Task: estimate the MACE-MPA-0 (machine-learned potential) result for Ag$_2$HgSnSe$_4$ (I$\bar{4}$2m) (remark: without LO-TO splitting).
Answer: ω$_{max}$(Γ) 192 cm-1

Task: estimate the PBEsol result for a two-dimensional structure of ordered Sn$_{0.5}$Ge$_{0.5}$Se (in-plane strain: +2.4%, biaxial) (remark: doubtful).
Answer: average electron effective mass 0.22 m0

Task: estimate the PET-MAD-S 1.6+D3(BJ) (machine-learned potential) result for ordered Sn$_{0.5}$Ge$_{0.5}$S$_{0.5}$Se$_{1.5}$ (P3m1).
Answer: formation enthalpy -0.3 eV atom⁻¹

Q: What does r2SCAN give for Sn3Si2 (Cm) (-3% biaxial strain in the (001) plane, other dimensions held)?
A: The ⟨d$_{NN}$⟩ is 2.484 Å, the smallest first-neighbour distance of tin is 2.527 Å and the distance from tin to the furthest atom in its first coordination sphere is 2.797 Å.

Q: What does PBEsol give for wurtzite GaAs (+1.5% uniaxial deformation along [0001])?
A: The mean atomic volume is 23 Å³/atom.
Experiment gives unstrained GaAs (F-43m) a volume of 22.59 Å³/atom (diffraction).

Task: estimate the rev-vdW-DF2 result for PbCdBr$_4$ (P2/m).
Answer: mass density 5.507 g cm⁻³, ⟨d$_{NN}$⟩ 2.863 Å, unit cell dimension a 6.261 Å, unit cell dimension b 4.156 Å, lattice parameter c 7.408 Å and conventional-cell β 91.12 °

Q: What does SevenNet-0 (machine-learned potential) give for FeCoF$_4$ (Cmmm) (-1.6% uniaxial deformation along [010])?
A: The softest optical mode frequency at q = 0 (negative if unstable) is 55.38 cm-1.

Q: What does r2SCAN give for corundum-type In$_2$O$_3$ (R$\bar{3}$c)?
A: The ΔE relative to Ia$\bar{3}$ is 21.28 meV per atom.

Task: estimate the LDA result for a two-dimensional structure of ScTeCl (at the lattice parameters of GaTeCl).
Answer: conduction band minimum below the vacuum level 5.5 eV

Q: What does vdW-DF-C09 give for InSb$_3$Te$_6$ (R3m)?
A: The formation enthalpy is -0.2 eV atom⁻¹.

Q: What does PBEsol give for ordered LiCl$_{0.8}$Br$_{0.2}$ (I4/mmm) (P = 16 GPa)?
A: The softest optical mode frequency at q = 0 (negative if unstable) is 78.30 cm-1.

Q: What does EAM (force field) give for Pt$_3$Cu$_3$Al$_2$ (R$\bar{3}$m) (remark: doubtful: it relaxed to a cell whose proportions differ from the given one's by over 8%; without LO-TO splitting)?
A: The ω$_{max}$(Γ) is 280 cm-1.

Task: estimate the MACE-MPA-0 (machine-learned potential) result for BaSnGe$_3$O$_9$ (P$\bar{6}$c2) ((10$\bar{1}$0) in-plane biaxial strain of +3.6%).
Answer: energy relative to the unstrained structure 20.10 meV per atom and average in-plane normal stress (+ tensile, − compressive) 5.508 GPa

Q: What does PBE give for Cs$_3$CoBr$_5$ (I4/mcm) ((001) in-plane biaxial strain of -2%)?
A: The maximum site-projected spin moment is 2.373 μB, the energy relative to the unstrained structure is 1.220 meV per atom and the average in-plane normal stress (+ tensile, − compressive) is -0.268 GPa.

Q: What does r2SCAN give for rock salt RbCl (Fm$\bar{3}$m)?
A: The T$_m$ is 904.9 K.
As measured, it has a melting point of 715 °C, or 988 K.

Task: estimate the SevenNet-l3i5 (machine-learned potential) result for MgSc$_6$HfO$_{12}$ (C2) ((001) in-plane biaxial strain of -1%).
Answer: mean atomic volume 14 Å³/atom